NaMoP2O7 (P21/c): theory against experiment

Volume: calculated: r2SCAN+U 12.53 Å³/atom | lab: 12.38 Å³/atom (diffraction)